{"compound": "MgCrO₄ (magnesium chromate)", "space_group": "I4₁/amd, no. 141", "method": "HSE06", "calculated minimum direct band gap [eV]": 3.292}
{"compound": "diamond (carbon)", "system": "ε_biax = +1.5% in the (111) plane, all other strains zero", "method": "HSE06", "calculated minimum direct band gap [eV]": 6.732, "measured": "unstrained C (Fd-3m): smallest direct gap = 7.3 eV (ultraviolet reflectance with Kramers-Kronig analysis)"}
{"compound": "ordered Ga₀.₅Al₀.₅N", "space_group": "P3m1, no. 156", "system": "+2% strain along the [0001] axis, no transverse cell relaxation", "method": "HSE06@PBE", "calculated minimum direct band gap [eV]": 3.825}
{"compound": "sodium indium sulfide (NaInS₂)", "space_group": "R-3m, no. 166", "method": "GGA-PBE", "calculated minimum direct band gap [eV]": 1.917}
{"compound": "B₆N₅P", "space_group": "P-6m2, no. 187", "system": "pressure: 8 GPa", "method": "PBE0", "calculated minimum direct band gap [eV]": 0.800}
{"compound": "SnCO4", "space_group": "I-4", "system": "-1.2% biaxial strain in the (001) plane", "method": "PBE0@PBE", "calculated minimum direct band gap [eV]": 5.651}
{"compound": "wurtzite zinc selenide", "space_group": "P6₃mc, no. 186", "method": "PBE0@PBE", "calculated minimum direct band gap [eV]": 2.928, "measured": "band gap = 2.8 eV (wurtzite, 300 K, direct)"}
{"compound": "ordered Sr₀.₅Ca₀.₅TiO₃", "space_group": "Cmmm, no. 65", "system": "+1% equibiaxial strain in (001)", "method": "GGA-PBE", "calculated minimum direct band gap [eV]": 2.047}
{"compound": "MgBr₂ (magnesium bromide)", "space_group": "Cmcm, no. 63", "system": "using the MgCl₂ cell parameters", "method": "r²SCAN", "calculated minimum direct band gap [eV]": 4.162, "measured": "unstrained MgBr2 (P-3m1): band gap = 8.2 eV"}
{"compound": "WS₂ (tungsten disulfide)", "space_group": "P6₃/mmc, no. 194", "system": "-2% equibiaxial strain in (0001)", "method": "r²SCAN", "calculated minimum direct band gap [eV]": 2.218, "measured": "unstrained WS2 (P63/mmc): smallest direct gap = 2.0 eV (300 K, A exciton transition energy, exciton binding not added)"}
{"compound": "ordered Ge₀.₅Si₀.₅O₂", "space_group": "Cmmm, no. 65", "method": "PBEsol+D3(BJ)", "calculated minimum direct band gap [eV]": 2.904}
{"compound": "GeP (germanium phosphide)", "system": "two-dimensional structure, in-plane strain: -1%, biaxial", "method": "PBE0@PBE", "calculated minimum direct band gap [eV]": 3.242}
{"compound": "ordered In₀.₂₅Ga₀.₂₅Al₀.₅N", "space_group": "I-42m, no. 121", "system": "strained +4.5% in shear between [100] and [001]", "method": "mBJ", "calculated minimum direct band gap [eV]": 2.718}
{"compound": "Ca2ScVO6", "space_group": "I4/m", "system": "+2% biaxial strain in the (001) plane", "method": "LDA", "calculated minimum direct band gap [eV]": 1.589}
{"compound": "MgZn5O6", "space_group": "R3", "system": "-1.5% biaxial strain in the (10-10) plane", "method": "PBEsol+D3(BJ)", "calculated minimum direct band gap [eV]": 1.231}
{"compound": "Ge3Hf3N8", "space_group": "Pm", "method": "HSE06@PBE", "calculated minimum direct band gap [eV]": 2.358}
{"compound": "ordered GaP₀.₅Sb₀.₅", "space_group": "P-4m2, no. 115", "method": "GW (G₀W₀@PBE)", "calculated minimum direct band gap [eV]": 0.743}
{"compound": "scandium gallium oxide (ScGaO₃)", "space_group": "R32, no. 155", "system": "pressure: 8 GPa", "method": "GGA-PBE", "calculated minimum direct band gap [eV]": 3.973}
{"compound": "β-sodium disulfide", "method": "HSE06", "calculated minimum direct band gap [eV]": 2.409}
{"compound": "titanium dioxide(B)", "space_group": "C2/m, no. 12", "method": "PBEsol0", "calculated minimum direct band gap [eV]": 5.312, "measured": "TiO2 (anatase, I41/amd): smallest direct gap = 3.98 eV (experiment quoted from earlier work)"}
{"compound": "WMoSe3Te", "space_group": "P3m1", "system": "-4.5% uniaxial strain along [1-100]", "method": "TASK", "calculated minimum direct band gap [eV]": 1.203}
{"compound": "LuGe₂TaO₆", "space_group": "Fm-3m, no. 225", "method": "mBJ", "calculated minimum direct band gap [eV]": 2.382}
{"compound": "ordered W₀.₂₅Mo₀.₇₅SSe", "space_group": "P3m1, no. 156", "system": "uniaxial strain ε = -1.5% along [11-20]", "method": "vdW-DF", "calculated minimum direct band gap [eV]": 1.121}
{"compound": "GeSn3S4", "space_group": "Cm", "system": "at 2 GPa", "method": "HSE06@PBE", "calculated minimum direct band gap [eV]": 1.008, "measured": "Ge0.25Sn0.75S (Pnma): smallest direct gap = 1.31 eV (nanostructure, diffuse reflectance)"}